DFT results

When the (11-20) surface of LiNbO3-type lithium metatantalate (7.7 Å film) is calculated with DFT-PBE (remark: doubtful: it includes the strain energy of another functional's geometry), the surface formation energy is 1.28 J/m².

When an isolated sheet of VSnS4 [No. 10] (1 layer) is calculated with DFT (LDA), the vacuum work function is 6.16 eV.

When CoNiAl2 [No. 63] is calculated with MACE-MPA-0 (machine-learned potential), the bulk modulus B0 is 177 GPa.

We ran DFT-r2SCAN on a Si dopant on a C site in B1 hafnium(IV) carbide (1 in 27) and found that its unit cell dimension a is 4.667 angstrom, its average nearest-neighbor distance at the 6-coordinate dopant site is 2.474 angstrom and its relative variation of the volume per atom is 1.733 %.

When a sheet of CuSnO2 [P4mm] (3 layers) is calculated with DFT (LDA) (remark: doubtful: the k-mesh, or the interpolation on it, may be too coarse), the vacuum work function is 5.61 eV.

We ran DFT-PBEsol on the (010) surface of Au2S3 [Fdd2] (3.5 Å film) and found that its ionization potential (IP) is 5.39 eV.

When GaAl2N3 [No. 36] is calculated with HSE06@PBE, the theoretical Eg^dir is 4.762 eV. Experimentally, GaAl2N3 (alloy, P63mc) has a band gap of 4.87 eV (film, optical transmittance and reflectance).

When the (11-20) surface of Sn3CGe2 [P3m1] (4.1 Å film) is calculated with DFT-PBEsol, the ionization potential (IP) is 4.55 eV.

When the (100) surface of GaAl4P3As2 [Imm2] (4.0 Å film) is calculated with revPBE, the ionization potential (IP) is 5.72 eV.

We ran SevenNet-0 (machine-learned potential) on a sheet of MoVTe4 [Pmma] (1 layer) (remark: doubtful: it includes the strain energy of another functional's geometry) and found that its enthalpy of formation is -0.34 eV per atom.

When Cs2PtI6 [Fm-3m] is calculated with DFT-PBEsol, the polycrystalline longitudinal elastic wave velocity vl is 1.833 km/s, the polycrystalline transverse sound velocity is 1.031 km/s and the elastic Debye temperature θD is 99.89 K.

When ordered Cd0.8Hg0.2Te0.2Se0.8 [No. 8] is calculated with Stillinger-Weber (force field), the GH is 25.54 GPa, the Young's modulus E in the Hill approximation is 65.55 GPa, the maximum zone-centre vibrational frequency of the computational cell is 248.4 1/cm, the formation energy referenced to the Imm2 phases of Cd4HgTe5 and Cd4HgSe5 is 14.72 meV per atom, the Hill-averaged Poisson ratio is 0.283 and the polycrystalline longitudinal elastic wave velocity vl is 3.669 km/s.

We ran DFT-PBEsol on hexagonal Pd2Ge and found that its unit cell dimension a is 6.697 angstrom, its lattice parameter c is 3.415 angstrom, its theoretical density is 10.72 g/cm³, its mean NN distance is 2.521 angstrom and its mean bond length at the Ge site for 9-fold coordination is 2.584 angstrom. Experiment gives it a = 6.712, c = 3.408 Å (Fe2P type) and a density of 10.69 g/cm³ (Fe2P type, X-ray density).

When MnNbBr6 [P-31m] is calculated with rev-vdW-DF2 (remark: doubtful), the DOS within ~0.4 eV of EF is 0.352 states/eV per atom and the spin polarization near EF is -42.38 %.

We ran PET-OMAD-S (machine-learned potential) on the (1 1 0) surface of NbRu2Al [No. 123] (6.6 Å film) and found that its surface formation energy is 2.44 J/m².

When an isolated sheet of InAlSe2Te [No. 8] (1 layer) is calculated with DFT (LDA), the DOS within ~0.2 eV of EF is 0.131 states/eV per atom.

We ran DFT-r2SCAN on a S dopant on an As site in BeGePAs [No. 160] (25% S) and found that its DOS within ~0.4 eV of EF is 0.137 states/eV per atom.

We ran DFT (LDA) on CrB-type CaSi [Cmcm] (remark: doubtful: it includes the strain energy of another functional's geometry) and found that its enthalpy of formation is -0.63 eV per atom. Measurements on it find a formation enthalpy of -0.5141 eV/atom (powder, 298 K, Knudsen effusion mass spectrometry and microbalance).

When a neutral Zn antisite on the Cd site in ordered Cd0.25Hg0.25Zn0.5S [No. 156] (32-atom cell) is calculated with DFT-HSE06, the theoretical maximum gap around the Fermi energy is 1.827 eV and the theoretical ε(lowest unoccupied) − ε(highest occupied) is 1.827 eV.

We ran MS2 on the (1 0 1) surface of body-centered tetragonal indium metal (12.9 Å film) and found that its DOS within ~0.2 eV of EF is 0.477 states/eV per atom.

We ran PET-OMat-S+D3(BJ) (machine-learned potential) on a neutral Al vacancy defect in ordered In0.5Ga0.25Al0.25N [No. 156] (32-atom cell, from the pure elements) and found that its ΔEf is 8.31 eV.

When a neutral native Hg interstitial in Hg2ZnS3 [No. 156] (24-atom cell) is calculated with HSEsol, the theoretical maximum gap around the Fermi energy is 0.630 eV and the theoretical ε(lowest unoccupied) − ε(highest occupied) is 0.630 eV.

When Co2Ag [I4/mmm] is calculated with PET-OMat-S (machine-learned potential), the atomic volume is 13.3 Å³ per atom.

When a B dopant on a N site in distrontium nitride (Sr2N) [No. 166] (25% B) is calculated with DFT-PBEsol, the unit cell dimension a is 3.932 angstrom, the average nearest-neighbor distance at the 6-coordinate dopant site is 2.751 angstrom and the relative variation of the volume per atom is 6.176 %.